InTaO4 (Cmmm), +2% biaxial strain in the (100) plane, other dimensions held | DFT-PBE | energy relative to the unstrained cell 12.19 meV/atom | mean in-plane stress, positive in tension 7.650 GPa
ordered Sc0.5Al0.5N (R-3m, no. 166) | DFT-HSE06 | theoretical band gap 1.93 eV
TiVO4 (Pmc21, no. 26), biaxially strained by -1% in the (001) plane | MACE-MPA-0 (machine-learned potential) | volume 16.4 Å³ per atom
CsCl-type ScRu, [110] axis strained by +3%, remaining dimensions unchanged | SevenNet-l3i5 (machine-learned potential) | lowest optical phonon at the zone centre (negative if imaginary) 155.3 cm⁻¹
PtNiSi2 (Pmn21, no. 31), uniaxial strain ε = -1.5% along [010] | DFT-PBEsol | longest distance from Ni to its first shell of neighbours 2.805 Å | mean transverse strain 0.504 %
AuFeO3 (Cm, no. 8) | PBE+U | lattice constant a 20.07 Å | lattice constant b 3.379 Å | lattice constant c 8.568 Å | β of the conventional cell 111.6 °
Sb2O2ClBr, free-standing 2D crystal | DFT-PBEsol (remark: doubtful) | hole mass (harmonic mean over directions) 0.672 m_e
PbFe2TiO6 (R3), +1% biaxial strain in the (0001) plane | DFT-PBEsol | largest spin moment on one atom 3.647 μB | energy relative to the unstrained cell 1.750 meV/atom | mean in-plane stress, positive in tension 2.856 GPa
ordered Sc0.6In0.4N (I4/mmm, no. 139) | PET-OMAD-S (machine-learned potential) | bulk modulus 187 GPa
Cu2SiO4 (I41/amd, no. 141), uniaxial strain ε = -1.5% along [001] | DFT-PBEsol | volume 10.4 Å³ per atom
MnPd5Ni6 (P4/mmm, no. 123) | MACE-MPA-0 (machine-learned potential) | lowest optical phonon at the zone centre (negative if imaginary) 49.99 cm⁻¹
ordered K0.5Li0.5Te (P63/mmc, no. 194) | PET-OMAD-S (machine-learned potential) | volume 33.9 Å³ per atom
simple cubic Ge | DFT-r2SCAN | volume 19.1 Å³ per atom; vs expt.: Ge (Fd-3m): volume 22.63 Å³/atom (diffraction)
CoO (I-4m2, no. 119), +1.2% shear deformation between [110] and [001] | LDA+U | largest spin moment on one atom 2.562 μB; vs expt.: unstrained CoO (Fm-3m): ordered moment 3.98 μB (for Co)
alpha-Na2IrO3 | DFT-PBE | volume 11.7 Å³ per atom
Fe3Co3Ni2 (Pmmm, no. 47) | PET-OMat-S (machine-learned potential) | shear modulus (Hill average) 65.37 GPa | Young's modulus (Hill average) 173.1 GPa | Poisson's ratio (Hill average) 0.324 | longitudinal speed of sound in a polycrystal 5.408 km/s | transverse speed of sound in a polycrystal 2.761 km/s | elastic Debye temperature 411.9 K
ordered Mg0.5Zn0.5O (I41/amd, no. 141), [100] axis strained by +1%, remaining dimensions unchanged | PBEsol+D3 | theoretical band gap 2.07 eV; vs expt.: Mg0.5Zn0.5O (alloy): band gap 4.5 eV (film)
FeCoNi2 (Cmmm) | PET-OMat-S (machine-learned potential) | shear modulus (Hill average) 85.81 GPa | Young's modulus (Hill average) 221.8 GPa | Poisson's ratio (Hill average) 0.292 | longitudinal speed of sound in a polycrystal 5.781 km/s | transverse speed of sound in a polycrystal 3.133 km/s | elastic Debye temperature 467.6 K
SnWO5 (Pm, no. 6), uniaxial strain ε = -1.2% along [001] | DFT-PBE | lattice constant a 3.833 Å | lattice constant b 3.800 Å | lattice constant c 6.753 Å | density 6.509 g/cm³ | mean distance to the nearest neighbour 1.910 Å | shortest distance from W to its first shell of neighbours 1.809 Å
Hf2Nb2CN3 (R-3m) | optB88-vdW | density of states within about 0.2 eV of the Fermi level 0.343 states/eV per atom
B2PN, free-standing 2D crystal, under an in-plane biaxial strain of +3% | AM05 | energy relative to the unstrained cell 44.84 meV/atom | mean in-plane stress, positive in tension 6.191 N/m
Ruddlesden-Popper Sr2TiO4 (I4/mmm, no. 139), at p = 4 GPa | DFT-r2SCAN | lattice constant a 3.859 Å | lattice constant c 12.50 Å | density 5.121 g/cm³ | mean distance to the nearest neighbour 2.092 Å | shortest distance from O to its first shell of neighbours 1.930 Å | longest distance from O to its first shell of neighbours 1.984 Å; vs expt.: Sr2TiO4 (I4/mmm) at ambient pressure: density 4.7 g/cm³; Sr2TiO4 (K2NiF4 type, I4/mmm) at ambient pressure: a = 3.88, c = 12.6 Å (X-ray diffraction)
PtWSe4 (P2/m, no. 10) | DFT (LDA) (remark: doubtful: it includes the strain energy of another functional's geometry) | formation energy -0.20 eV per atom
YNbSe4 (P-6m2) | PET-MAD-S 1.6 (machine-learned potential) (remark: doubtful: it includes the strain energy of another functional's geometry) | formation energy -1.06 eV per atom
SnPbZrTiO6 (Imm2, no. 44) | DFT-r2SCAN | volume 13.6 Å³ per atom
Mo3Sb2 (R-3m, no. 166) | MACE-MPA-0 (machine-learned potential) | bulk modulus 94 GPa
ScAl2N3 (P63mc, no. 186), using the GaAl2N3 cell parameters | DFT-r2SCAN | static dielectric constant 9.3
Hg5S3SeTe (Imm2) | Stillinger-Weber (force field) (remark: without LO-TO splitting) | highest zone-center phonon 343 cm⁻¹
ordered Ga0.5Al0.5P (P-4m2, no. 115), at p = 3 GPa | DFT-r2SCAN (remark: without LO-TO splitting) | highest zone-center phonon 457 cm⁻¹
cubic GaAs | HSE06@PBE | theoretical band gap 0.85 eV; vs expt.: band gap 1.4 eV (cubic, 298 K)
Mo2SSe3 (P-6m2) | PBE+D3(BJ) | lowest optical phonon at the zone centre (negative if imaginary) 20.62 cm⁻¹
SnCl4 (P2/c), +2.4% biaxial strain in the (001) plane, other dimensions held | r2SCAN+D3(BJ) (remark: doubtful) | hole mass (harmonic mean over directions) 2.455 m_e